Computed values

Compound, Symmetry, System, Method, Theoretical widest gap near the Fermi level [eV], Theoretical gap between filled and empty levels [eV], observed
Al₂GaN₃, P6₃mc, "neutral Al vacancy (V_Al) (site 2 of 2), 48-atom cell", revTPSS, 1.029, 0.133, "Al2GaN3 (alloy, P63mc): band gap = 4.87 eV (film, optical transmittance and reflectance)"
ordered In₀.₇₅Ga₀.₂₅Se, P3m1, -, HSE06@PBE, 0.856, 0.856, -
SnSi₅C₆, P3m1, -, HSE06 hybrid DFT, 1.754, 1.754, -
RbCs₂I₃, I4/mmm, -, HSE06+D3(BJ), 4.964, 4.964, -